r2SCAN+rVV10 run on Te in R-3 (remark: without LO-TO splitting) finished: top zone-centre optical mode = 131 1/cm [lab value: Te (hexagonal (trigonal) tellurium, P3121): highest zone-centre phonon = 141.1 cm⁻¹ (Raman)]
r2SCAN+rVV10 run on Ca(NH₃)₂(BH₄)₂ in Pbcn (remark: without LO-TO splitting) finished: top zone-centre optical mode = 3542 1/cm